## ZnMnAsO (space group P4/nmm), neutral O self-interstitial (O_i), 32-atom simulation cell, with respect to the elemental phases
WC results
remark: doubtful: it includes the strain energy of another functional's geometry
formation enthalpy: -0.63 eV

## Heusler SmCu2In, (1 1 0) surface, film 7.1 angstroms in thickness
PBEsol results
remark: not the ground state
density of states within about 0.2 eV of the Fermi energy: 2.897 states/eV per atom
spin polarization near E_F: 83.74 %

## Cs4La4Bi4SeS (space group Cmmm)
HSE06 results
remark: doubtful: it includes the strain energy of another functional's geometry
E_mix (ref. Cs2La2Bi2S and Cs2La2Bi2Se, both I4/mmm): -0.457 meV atom⁻¹

## Fe3Ge (space group Pm-3m)
r2SCAN results
density of states within about 0.4 eV of the Fermi energy: 0.459 states/eV per atom
spin polarization near E_F: -3.86 %
largest local magnetic moment (spin contribution): 2.745 Bohr magnetons
measured: ordered moment = 2.2 μB (for Fe, by magnetisation measurements)

## ordered ZrSe0.5S0.5 (space group Imma)
SOGGA results
remark: doubtful
E_mix (ref. ZrS and ZrSe, both P4/nmm): 28.39 meV atom⁻¹

## lacunar spinel V4GeSe8, (0 0 1) surface, film 5.0 angstroms in thickness
PBEsol results
work function Φ: 4.76 eV

## KH (space group Fm-3m), neutral K self-interstitial (K_i), 32-atom supercell
r2SCAN results
maximum change in position of a host atom: 0.576 Å

## Fe5Co3Pd2 (space group P4/mmm)
r2SCAN results
transverse acoustic velocity v_T in polycrystalline form: 3.156 km s⁻¹
Debye temperature derived from elastic moduli: 453.1 K